{"compound": "Pt₃PdGe₂Si₂", "space_group": "No. 6", "method": "LDA", "calculated energy gap [eV]": 0.00}
{"compound": "ordered Sn₀.₇₅Ge₀.₇₅Si₁.₅N₄", "space_group": "No. 1", "system": "(010) biaxial strain, ε = -1.5%", "method": "PBEsol", "calculated energy gap [eV]": 2.63}
{"compound": "wurtzite indium antimonide", "system": "(0001) biaxial strain, ε = -1.6%", "method": "PBE", "calculated energy gap [eV]": 0.00, "experiment": "unstrained InSb (cubic, F-43m): band gap = 0.18 eV (300 K)"}
{"compound": "In₄NI", "space_group": "No. 156", "method": "rev-vdW-DF2", "calculated energy gap [eV]": 0.00}
{"compound": "zirconia (ZrO₂)", "space_group": "No. 137", "method": "LDA", "calculated energy gap [eV]": 3.90, "experiment": "band gap = 5.78 eV (tetragonal, direct)"}
{"compound": "kesterite-type CNTSe", "system": "+1.5% (110) biaxial strain, out-of-plane dimension fixed", "method": "PBEsol", "calculated energy gap [eV]": 0.00, "experiment": "unstrained Cu2NiSnSe4 (I-4): band gap = 1.1 eV (powder, diffuse reflectance)"}
{"compound": "Rb₂AuAlF₆", "space_group": "No. 225", "method": "HSE06", "calculated energy gap [eV]": 3.29}
{"compound": "ordered W₀.₇₅Mo₀.₂₅Te₂", "space_group": "No. 6", "method": "PBE+D3(BJ)", "calculated energy gap [eV]": 0.00}
{"compound": "Ga₂AlN₃", "space_group": "No. 44", "method": "HSE06@PBE", "calculated energy gap [eV]": 3.80, "experiment": "Ga2AlN3 (alloy, P63mc): band gap = 4.09 eV (film, photoluminescence peak)"}
{"compound": "zinc telluride (ZnTe)", "system": "under 2 GPa", "method": "HSE06@PBE", "calculated energy gap [eV]": 2.13, "experiment": "ZnTe (F-43m) at ambient pressure: band gap = 2.39 eV (2 K)"}
{"compound": "MgLaLuO₄", "space_group": "No. 107", "system": "under 12 GPa", "method": "HSE06@PBE", "calculated energy gap [eV]": 4.56}
{"compound": "yavapaiite-type BaMoP₂O₈", "system": "(001) biaxial strain, ε = -1%", "method": "PBEsol", "calculated energy gap [eV]": 0.00}
{"compound": "ZrGe₂SiO₈", "space_group": "No. 47", "method": "HSE06", "calculated energy gap [eV]": 2.90}
{"compound": "TiMoSe₄", "system": "atomically thin sheet", "method": "HSE06", "calculated energy gap [eV]": 0.00}
{"compound": "hexagonal delafossite ScCuO₂", "system": "+2.4% (10-10) biaxial strain, out-of-plane dimension fixed", "method": "PBEsol", "calculated energy gap [eV]": 2.24, "experiment": "unstrained ScCuO2 (phase not stated): optical gap = 3.3 eV"}
{"compound": "ordered Mg₀.₅Zn₀.₅In₂O₄", "space_group": "No. 216", "method": "BLYP", "calculated energy gap [eV]": 1.25}